Q: What does MACE-MPA-0 (machine-learned potential) give for L10 AuCu(110) (12.1 Å slab)?
A: The surface energy is 1.00 J/m2.

Q: What does DFT (PBE) give for NbOBrI [C2, #5]?
A: The mean electron mass is 0.82 m_e.

Q: What does PET-OMat-S (machine-learned potential) give for Si3C(11-20) [P3m1, #156] (6.7 Å slab)?
A: The surface energy is 0.73 J/m2.

Task: estimate the r2SCAN meta-GGA result for the point defect Si_Al in VCr2AlO6 [R3, #146] (substituted fraction x = 1/4) (remark: not the ground state).
Answer: net spin moment of the cell 33 μB and largest spin moment on one atom 2.482 μB

Task: estimate the DFT (PBEsol) result for the point defect V_Zn^0 in L12 NbZn3 (32-atom simulation cell).
Answer: density of states within about 0.4 eV of the Fermi level 0.442 states/eV per atom

Task: estimate the DFT-LDA result for a neutral Nb-on-W antisite (site 2 of 2) in Nb2W2Se5Te3 [P3m1] (36-atom cell) (remark: doubtful).
Answer: density of states within about 0.4 eV of the Fermi level 0.525 states/eV per atom

Q: What does HSE06 hybrid DFT give for Lu2TaNbO8 [P2, #3]?
A: The computed widest gap near the Fermi level is 5.163 eV and the computed gap between filled and empty levels is 5.163 eV.

Task: estimate the PBE+D3(BJ) result for BiSb3SeTe5 [Cm, #8].
Answer: lattice constant a 7.371 Å, lattice constant b 4.256 Å and lattice constant c 19.96 Å

Task: estimate the optB88-vdW result for Al2AsSb [Cm, #8].
Answer: bulk modulus 56 GPa

Task: estimate the r2SCAN meta-GGA result for Ba2SrTi3O9 [P-3m1, #164].
Answer: energy of formation -3.42 eV/atom

Q: What does PBE+D3(BJ) give for a 2D sheet of 1T-SnSSe (4 ML)?
A: The cleavage energy is 0.37 J/m2.

Q: What does DFT (PBE) give for HfNb2CN2 [P-3m1, #164]?
A: The density of states within about 0.4 eV of the Fermi level is 0.359 states/eV per atom.

Q: What does HSE06@PBE give for CdCl2 [R-3m, #166]?
A: The computed smallest direct gap is 4.961 eV.
As measured, it has a band gap of 6.4 eV (single crystal, near-normal-incidence reflectance).

Task: estimate the PET-OMAD-S+D3(BJ) (machine-learned potential) result for Cd5Se4Te(100) [I-4m2, #119] (6.7 Å slab).
Answer: surface energy 0.56 J/m2

Task: estimate the WC result for Si3GeN4O2 [P1].
Answer: mean electron mass 0.52 m_e

Task: estimate the DFT (PBE) result for MnFeTe2(10-10) [P-3m1, #164] (3.6 Å slab).
Answer: work function 4.50 eV

Task: estimate the GLLB-SC result for SnGeSeTe [Pmc21, #26].
Answer: hole mass (harmonic mean over directions) 0.332 m_e

Task: estimate the SCAN result for the point defect H_i^0 in Mg4AlNbO8 [I-4, #82] (28-atom simulation cell).
Answer: computed widest gap near the Fermi level 3.406 eV and computed gap between filled and empty levels 0.463 eV

Task: estimate the WC result for Zn2SSe(11-20) [R3m, #160] (4.0 Å slab).
Answer: electron affinity 3.21 eV

Task: estimate the rev-vdW-DF2 result for a 2D sheet of Sn2SSe3 [P21/m, #11] (1 monolayer) (remark: doubtful).
Answer: mean electron mass 0.33 m_e

Task: estimate the HSE06 hybrid DFT result for the point defect V_S^0 (site 2 of 2) in Mo4S2Se3Te3 [P3m1, #156] (36-atom simulation cell) (remark: doubtful).
Answer: net spin moment of the cell 0.222 μB and largest spin moment on one atom 0.056 μB

Q: What does DFT (PBEsol) give for In3Ga2Al3N8 [Cm, #8]?
A: The density is 5.641 g/cm³, the mean distance to the nearest neighbour is 1.948 Å, the lattice constant a is 21.50 Å, the lattice constant b is 3.267 Å, the lattice constant c is 5.693 Å and the β of the conventional cell is 94.71 °.

Q: What does r2SCAN meta-GGA give for anti-K2NiF4-type Ca4Bi2O(100) (4.7 Å slab)?
A: The mean distance to the nearest neighbour is 2.664 Å, the distance between the film's outermost nuclei is 3.387 Å and the shortest distance between two atoms is 2.372 Å.

Task: estimate the DFT (PBE) result for CrTaO4 [Cmmm, #65].
Answer: density of states within about 0.2 eV of the Fermi level 0.061 states/eV per atom, spin polarisation near the Fermi level 99.69 % and largest spin moment on one atom 3.009 μB

Q: What does r2SCAN meta-GGA give for the (100) surface of TiO2(B) [C2/m] (11.6 Å film) (remark: doubtful: the cell's symmetry or starting geometry may have kept it from a lower structure)?
A: The ionization energy is 6.33 eV.
Experimentally, TiO2 (phase not stated) has an ionisation energy of 7.3 eV.

Task: estimate the revPBE result for MgLaAuAl [F-43m].
Answer: density of states within about 0.4 eV of the Fermi level 0.425 states/eV per atom

Q: What does DFT (PBEsol) give for the (0001) surface of LuInO3 [R-3] (9.8 Å film)?
A: The computed band gap is 2.15 eV.

Q: What does HSE06 hybrid DFT give for ZrVS4 [Pc]?
A: The net moment is 0.17 μB/atom.

Q: What does HSE06+D3(BJ) give for the point defect V_Si^0 (site 3 of 4) in SnSi4C5 [Cm, #8] (30-atom simulation cell)?
A: The computed gap between filled and empty levels is 0.962 eV and the largest spin moment on one atom is 0.367 μB.

Task: estimate the DFT (PBEsol) result for RuCuAl2 [P4/mmm, #123].
Answer: volume 13.1 Å³/atom

Task: estimate the HSE06@PBE result for alpha-GaN(10-10) (8.3 Å slab).
Answer: computed smallest direct gap 2.864 eV
In the lab, bulk GaN (2H, P63mc) shows a band gap of 3.4 eV.

Q: What does DFT (PBEsol) give for Pb2ZrTiO6 [Amm2, #38]?
A: The volume is 13.5 Å³/atom.